Benchmark for Sr2Cu3O4Cl2 (I4/mmm)

### Volume
| source | value | notes |
|---|---|---|
| r²SCAN+rVV10 | 16.8 Å³/atom | calculated |
| DFT-PBE | 17.99 Å³/atom | calculated |
| SevenNet-0 (machine-learned potential) | 17.76 Å³/atom | calculated |
| MACE-MPA-0 (machine-learned potential) | 18.02 Å³/atom | calculated |
| DFT-PBEsol | 16.92 Å³/atom | calculated |
| r²SCAN+U | 17.18 Å³/atom | calculated |
| DFT (LDA) | 16.04 Å³/atom | calculated |
| DFT (r2SCAN) | 17.18 Å³/atom | calculated |
| experiment | 17.07 Å³/atom | diffraction |

### Lattice constant c
| source | value | notes |
|---|---|---|
| DFT-PBEsol | 12.67 Å | calculated |
| DFT (LDA) | 12.34 Å | calculated |
| experiment | 12.52 Å | - |
| experiment | 12.591 Å | diffraction |

### Lattice constant a
| source | value | notes |
|---|---|---|
| DFT (LDA) | 5.348 Å | calculated |
| DFT-PBEsol | 5.42 Å | calculated |
| experiment | 5.457 Å | - |
| experiment | 5.462 Å | diffraction |